Simulation summary

Within r2SCAN, GdBi$_2$AuO$_6$ (space group P2/m, No. 10) is found to have a hole mass m$_h$ at 20 degrees from [10$\bar{1}$] of 0.64 m_e, a hole mass m$_h$ at 12 degrees from [101] of 1.3 m_e and a hole effective mass along [010] of 1.9 m_e.
Within r2SCAN, Sr3Au4Sn7 (space group C2/m) is found to have a density of electronic states at ε$_F$ of 0.36 per eV per atom.
AlSiTe$_3$ (space group P$\bar{3}$1m, No. 162) was studied in r2SCAN+rVV10 shifted to the HSE06 gap, where its static refractive index n(0) equals 3.14, its electronic part of the relative permittivity (ε$_{el}$) equals 9.83, its index of refraction n for 589 nm light equals 3.82, its optical anisotropy Δn in the long-wavelength limit equals 0.529, its birefringence at a wavelength of 589 nm equals 0.828 and its direct absorption edge (α = 1 μm⁻¹) equals 2.09 eV.
Within r2SCAN+U, Ba$_2$Ag$_2$CuZnF$_{14}$ (space group C2/c, No. 15) is found to have a ΔE$_{hull}$ of 43 meV atom⁻¹ and a crystal density of 5.36 g/cm^3.
Within r2SCAN, CaGaSn$_2$ (space group I4/mmm, No. 139) is found to have an occupation n_4s per Ga atom of 1.7, a gallium 4s band centre (filled states only, Fermi level at zero) of -5.18 eV, an occupation n_4p per Ga atom of 1.9, a gallium 4p band centre (filled states only, Fermi level at zero) of -2.90 eV, an occupation n_5s per Sn atom of 1.5 and a tin 5s band centre (filled states only, Fermi level at zero) of -6.94 eV.
3R-WSe$_2$ was studied in r2SCAN+rVV10 shifted to the HSE06 gap, where its static refractive index n(0) equals 3.44, its electronic part of the relative permittivity (ε$_{el}$) equals 11.9, its index of refraction n for 589 nm light equals 4.21, its optical anisotropy Δn in the long-wavelength limit equals 0.672, its birefringence at a wavelength of 589 nm equals 1.410 and its direct absorption edge (α = 1 μm⁻¹) equals 2.03 eV. Measurements on WSe2 (P63/mmc) find a refractive index of 4.5. Measurements on WSe2 (layered, uniaxial, P63/mmc) find a size of the birefringence of 1.34 (at 1550 nm, optically negative, spectroscopic ellipsometry).
BaIn$_3$Sn (space group Imm2, No. 44) was studied in r2SCAN, where its single-crystal elastic constant C11 equals 46.7 GPa, its single-crystal elastic constant C12 equals 45.0 GPa, its single-crystal elastic constant C13 equals 30.1 GPa, its single-crystal elastic constant C22 equals 48.7 GPa, its single-crystal elastic constant C23 equals 24.3 GPa and its single-crystal elastic constant C33 equals 65.5 GPa.
Within r2SCAN+rVV10, KTc$_2$O$_2$F$_9$ (space group P2/c, No. 13) is found to have a mean Bader effective charge Q$_B$ of K of 0.93 e, a mean Bader effective charge Q$_B$ of Tc of 2.79 e, a mean Bader effective charge Q$_B$ of O of -0.54 e and a mean Bader effective charge Q$_B$ of F of -0.60 e.
AgCdSb (space group F$\bar{4}$3m, No. 216) was studied in HSE06, where its calculated band gap in the presence of spin-orbit coupling equals 0.00 eV.
Within r2SCAN, Y3Mg3RhCuGa (space group P-6) is found to have an unscreened plasma energy of the conduction electrons of 3.49 eV, a lowest bare plasma energy over all polarisations of 2.75 eV, an energy of the lowest plasmon mode of 12.53 eV, a quasi-static Q$_{LSPR}$ (−ε$_1$/ε$_2$) at 633 nm of 0.19, an α$_s$ (opaque sample) of 36 % and a visible transmittance T$_{vis}$ at a film thickness of 10 nm of 23 %.
Within r2SCAN, ScSnF$_5$ (space group C2/c, No. 15) is found to have a m* of holes at 20° from the normal to (001) of 1.4 m_e, a valence-band hole effective mass at an angle of 20° to a of 2.5 m_e and a hole effective mass along [010] of 3.8 m_e.
Within r2SCAN, Nb$_3$Mo$_2$Au (space group P4/mmm, No. 123) is found to have an avg. Bader vol. (Nb) of 14.9 Å3, an avg. Bader vol. (Mo) of 18.1 Å3 and an avg. Bader vol. (Au) of 21.6 Å3.